compound, space group, system, theory, remark, result, experimental value
MgCdSnGeO₆, "R3, rhombohedral", +3% biaxial strain in the (0001) plane, PBE0@PBE, -, theoretical E_gap 3.58 eV, -
YCo₃B₄O₁₂, "R32, rhombohedral", -, PBE+U, -, maximum local spin moment 0.000 Bohr magnetons, -
NbReP, "Pnma, orthorhombic", on the lattice of NbMnP, LAK, -, "near-Fermi-level density of states (DOS, window half-width ≈ 0.4 eV) 0.655 states/eV per atom", -
hexagonal GeSb4Te7, P-3m1, +1.2% biaxial strain in the (0001) plane, rev-vdW-DF2, -, mean atomic volume 32.0 A^3/atom, -
Ga₄Se₃S, -, "ultrathin sheet, -1% biaxial strain in its plane", HSEsol, -, conduction band minimum below the vacuum level 3.40 eV, -
MgSnN₂, "R3m, rhombohedral", +2% biaxial strain in the (11-20) plane, GGA-PBEsol, without LO-TO splitting, highest optical phonon frequency at Γ 647 cm-1, -
cristobalite-type BPO4, I-4, -, HSE06@PBE, -, theoretical E_gap 9.42 eV, -
LaTiAl₂O₆, "I4̄2m, tetragonal", on the lattice of LaYAl2O6, LDA, -, maximum local spin moment 1.031 Bohr magnetons, -
ThBi₂, "P4/nmm, tetragonal", at 2 GPa, r²SCAN, without LO-TO splitting, highest optical phonon frequency at Γ 117 cm-1, -
InAl₅P₆, "P3m1, trigonal", -, GGA-PBE, -, directional harmonic mean hole mass ⟨1/mh*⟩⁻¹ 0.395 m_e, -
diamond (C), -, -0.5% biaxial strain in the (001) plane, GFN1-xTB (tight binding), -, theoretical E_gap 5.98 eV, "unstrained C (diamond, Fd-3m): band gap 5.47 eV"
GaAlSb₂, "P4̄m2, tetragonal", -, r²SCAN, -, theoretical smallest valence-to-conduction band gap at the same k-point 0.883 eV, -
In2GaAlO6, Cm, -, GGA-PBEsol, -, min. Ga–1NN distance 1.927 Å; largest Ga–ligand distance in the first coordination shell 2.106 Å, -
Bi₆TeSe₅, "P3m1, trigonal", +1% biaxial strain in the (0001) plane, PBE+D3(BJ), -, a 4.295 Å; unit cell dimension c 22.60 Å; ρ_calc 8.171 g/cm^3; nearest-neighbor distance averaged over all atoms 2.975 Å; min. Te–1NN distance 3.060 Å; largest Te–ligand distance in the first coordination shell 3.060 Å, -
Zn₂SeTe, "R3m, rhombohedral", -, PET-OMAD-S (machine-learned potential), without LO-TO splitting, highest optical phonon frequency at Γ 211 cm-1, -
Ba2MnHgS4, P4/mmm, +1.5% shear strain between [100] and [001], revPBE, -, "near-Fermi-level density of states (DOS, window half-width ≈ 0.2 eV) 0.229 states/eV per atom; spin polarisation of the electronic states near the Fermi level -71.68 %; maximum local spin moment 3.905 Bohr magnetons", -